DFT results

According to r2SCAN+rVV10, rhombohedral InSnTe$_{2}$ in R-3m has a cell volume per atom of 30.6 Å^3/atom.

According to G₀W₀@r2SCAN, orthorhombic Nb$_{2}$Ga$_{3}$ in Fdd2 has a G0W0 quasiparticle lifetime of electrons 2 eV above the Fermi level of 5.3 fs, a hot-electron inelastic mean free path at 2 eV calculated with G0W0 of 1.2 nm, a hot-electron inelastic mean free path at 5 eV calculated with G0W0 of 0.6 nm, a G0W0 quasiparticle lifetime of holes 2 eV below the Fermi level of 8.8 fs and a hole IMFP at 2 eV (G0W0) of 1.8 nm.

According to r2SCAN+rVV10, CuCdAuSiTe4 in I-4 has a crystal density of 6.55 g/cm^3, a formation energy with respect to competing phases of 46 meV per atom and an E$_{coh}$ per atom of 3.17 eV/atom.

At the DFT-r2SCAN level, tetragonal RaMn$_{2}$P$_{2}$ in I4/mmm (remark: without scattering by spins) shows an average lattice thermal conductivity κ$_{L}$ at 300 K without isotope scattering (Boltzmann transport equation, r2SCAN) of 5.35 W/mK.

At the DFT-PBEsol level, orthorhombic perovskite BaHfS$_{3}$ (temperature: 100) shows a κ$_{L}$ along the c axis at 100 K from the phonon BTE with PBEsol of 4.35 W/mK.

According to DFT-HSE06, tetragonal AgZn$_{2}$GaS$_{4}$ in I-42m has a HSE06 maximum zone-center phonon frequency without the non-analytical term correction of 361 cm^-1, a HSE06 differential Raman cross section per unit volume of the most intense peak between 150 and 450 cm⁻¹ of 224.8 10⁻⁹ per cm and steradian, a HSE06-calculated total Raman efficiency S$_{tot}$ in the 150–450 cm⁻¹ window without LO lines of 625.2 10⁻⁹ per cm and steradian and a Raman area ratio A$_{peak}$/A$_{total}$ (strongest peak within 150–450 cm⁻¹ over full spectrum, HSE06) of 31 %.

At the DFT-HSE06 level, hexagonal ZnSe in P6$_{3}$mc shows a theoretical direct band gap of 2.34 eV, a crystal density of 5.17 g/cm^3 and a formation energy with respect to competing phases of -539 meV per atom. Experimentally, ZnSe (F-43m) has a band gap of 2.7 eV (p-type) and a density of 5.27 g/cm³ (300 K).

According to DFT-r2SCAN, Mg2OSe in Pmmn has a cell volume per atom of 15.1 Å^3/atom.

According to DFT-r2SCAN, the (100) surface of Cr3Rh7 in C2/m has a surface energy per unit area of 2.39 J/m².

According to DFT-PBEsol, Sc2Sn5 in Pmmn has a net magnetic moment μ of 0.00 μ_B/atom.

At the r2SCAN+rVV10 level, WC-type ZrTe shows a crystal density of 7.55 g/cm^3, a formation energy with respect to competing phases of -50 meV per atom, an E$_{coh}$ per atom of 5.28 eV/atom and a density of states at the Fermi energy of 0.12 per eV per atom.

According to Boltzmann equation in r2SCAN+rVV10, with Mg's mass set to 55.8, MgAl2S4 in P-3m1 (temperature: 300, mass of: Mg, mass: 55.8) has an average lattice thermal conductivity at 300 K (BTE, r2SCAN) with the atomic mass of one element changed of 15.13 W/mK, a largest eigenvalue of κ$_{lat}$ (r2SCAN, phonon BTE, T = 300 K, one element's mass altered) of 21.14 W/mK, a minimum over directions of the lattice thermal conductivity κ$_{l}$ at 300 K from r2SCAN Boltzmann transport with mass substitution on one element of 3.11 W/mK, a lattice thermal conductivity anisotropy κ$_{max}$/κ$_{min}$ at 300 K with one element's mass changed (BTE, r2SCAN) of 6.79, an isotopically pure average lattice thermal conductivity at 300 K (r2SCAN, BTE, one element's mass changed) of 15.38 W/mK and a r²SCAN BTE mode-averaged phonon linewidth normalized by frequency at 300 K with mass substitution on one element of 1.13 %.

At the r2SCAN+rVV10 level, tetragonal LiGaPo$_{2}$ in I-42d shows a r2SCAN Boltzmann-transport lattice thermal conductivity κ$_{l}$ along the best-conducting direction at 300 K of 2.10 W/mK.

According to DFT-PBEsol, CrB-type VB has a resistivity of a square wire of width 8 nm at 300 K of 20.4 μΩ cm.

According to DFT-r2SCAN, orthorhombic ordered TiGe$_{0.5}$Si$_{1.5}$ in C222$_{1}$ has an intermediate-to-maximum principal plasma frequency ratio of 0.97, a solar absorption efficiency of a flat surface of 45 %, a visible light transmittance of a film 10 nm thick of 23 %, a LSPR quality factor −ε′/ε″ (λ = 633 nm) of 0.00, an optical reflectance for 633 nm light of 50 % and a difference in reflectivity between polarization directions at a wavelength of 633 nm of 4 points.

At the r2SCAN+U level, triclinic Fe$_{2}$Ti$_{2}$O$_{7}$ in P-1 shows a crystal density of 4.60 g/cm^3 and a formation energy with respect to competing phases of 29 meV per atom.

At the r2SCAN+rVV10 level, a (1 0 1)-oriented surface of defect chalcopyrite HgAl$_{2}$S$_{4}$ (remark: may be polar) shows a surface energy per unit area of 0.65 J/m².

At the DD-r2SCANH level, Li2MgTiO4 in C2 shows a DD-r2SCANH minimum direct gap minus fundamental gap of 0.12 eV.

According to r2SCAN+rVV10, orthorhombic La$_{3}$InTe$_{6}$ in Cmc2$_{1}$ has a theoretical VBM–CBM gap of 1.20 eV.

At the DFT-r2SCAN level, orthorhombic CaY$_{2}$BeO$_{5}$ in Pna2$_{1}$ shows a net magnetic moment μ of 0.00 μ_B/atom.

According to DFT-r2SCAN, Heusler Rh2MnSn in Fm-3m has an imaginary part of the interband dielectric function averaged over 800–2500 nm of 18.5, a mean absorption cross section per unit volume of a small sphere in water at wavelengths from 700 to 1350 nm of 7.8 μm² per μm³ and a mean absorption cross section per unit volume of a small sphere in water at wavelengths from 400 to 700 nm of 15.6 μm² per μm³.

According to r2SCAN0, Bi2Al4O9 in Pbam (remark: without LO-TO splitting) has a highest optical phonon frequency at Γ of 948 cm^-1. Experiment gives it a highest zone-centre phonon of 922 cm⁻¹ (powder, FTIR absorption peak).

At the r2SCAN+U level, orthorhombic GdV$_{2}$O$_{4}$ in Fddd shows a bulk modulus B of 174 GPa.

According to DFT-HSE06, trigonal KCaBiCl$_{6}$ in P-31c has a cell volume per atom of 33.5 Å^3/atom.